Zr$_{6}$FeTe$_{2}$ (P$\bar{6}$2m), (0001) biaxial strain, ε$_{∥}$ = +3%, ε$_{⊥}$ = 0
functional: GGA-PBE
density of states within about 0.2 eV of the Fermi level: 0.763 states/eV per atom
energy relative to the unstrained cell: 29.88 meV/atom
mean in-plane stress, positive in tension: 7.101 GPa

orthorhombic barium indium oxide, ε = +1.5% along [001], all other strain components zero
functional: MACE-MPA-0+D3(BJ) (machine-learned potential)
energy relative to the unstrained cell: 1.759 meV/atom
uniaxial stress, positive in tension: 2.123 GPa

titanium(IV) oxide(B), (001)-plane biaxial strain: +1.6%
functional: GFN1-xTB (tight binding)
energy relative to the unstrained cell: 4.716 meV/atom
mean in-plane stress, positive in tension: 4.322 GPa

ZrTiO4 (P-4m2)
functional: HSE
calculated band gap: 3.97 eV
expt.: ZrTiO4 (alloy, Pbcn): band gap 3.65 eV (diffuse reflectance at room temperature)

CdSnNAs (R3m)
functional: GGA-PBEsol
density of states within about 0.2 eV of the Fermi level: 0.463 states/eV per atom
mean Fermi velocity: 3.920 10⁵ m/s

yttrium orthoniobate (P2$_{1}$/c)
functional: vdW-DF
remark: doubtful: it includes the strain energy of another functional's geometry
formation energy: -3.32 eV per atom

RbTlSnF$_{6}$ (P3m1)
functional: GGA-PBE
mean electronic relative permittivity: 2.451
long-wavelength refractive index (mean over directions): 1.566
birefringence (extraordinary less ordinary index): -0.029

2H-ScCuO$_{2}$ (P6$_{3}$/mmc), (0001)-plane biaxial strain: +1.6%
functional: HSE
remark: doubtful: the step to a band edge, which was taken from another method's bands, may not hold here
calculated band gap: 3.79 eV
expt.: unstrained ScCuO2 (phase not stated): optical gap 3.3 eV

WP (P-6m2)
functional: GGA-PBE
remark: without LO-TO splitting
highest zone-center phonon: 393 cm⁻¹

ScGe$_{2}$SbTe$_{5}$ (P3m1), (0001)-plane biaxial strain: +1%
functional: rev-vdW-DF2
calculated band gap: 0.37 eV

PtGaAl (R$\bar{3}$m)
functional: PET-OMat-S (machine-learned potential)
formation energy: -0.75 eV per atom

SrMgSe$_{2}$ (R$\bar{3}$m)
functional: PBEsol+D3
bulk modulus: 56 GPa